Calculated properties

Formula, Symmetry, Theory, Remark, Result, experiment
gadolinium orthoferrite perovskite, -, DFT-PBEsol, "of the electrons alone, at long wavelengths", refractive index 3.80; birefringence 0.295, -
orthorhombic Au₃Hf, "Pmmn, No. 59", revTPSS, -, volume 17.5 Å³/atom, -
orthorhombic cesium tetrachloromercurate, "Pnma, No. 62", DFT (LDA), -, lattice constant a 9.589 Å; lattice constant b 7.228 Å; lattice constant c 12.848 Å, "a = 9.789, b = 7.541, c = 13.418 Å (diffraction, on the paper's own axes)"
TlAsS2, P21/c, rVV10, -, volume 26.8 Å³/atom, volume = 25.73 Å³/atom (diffraction)
orthorhombic cerium monosilicide, "Pnma, No. 62", RPBE, -, energy of formation -0.67 eV/atom, -
rhombohedral titanium trifluoride, -, SCAN, -, net moment 0.25 μB/atom, -
orthorhombic ScSI, "Pmmn, No. 59", vdW-DF2, -, lattice constant a 4.020 Å; lattice constant b 5.154 Å; lattice constant c 9.304 Å, -
cubic TaYbBa₂O₆, "Fm3̄m, No. 225", PBE0, "of the electrons alone, at long wavelengths", refractive index 2.02; birefringence 0.000, -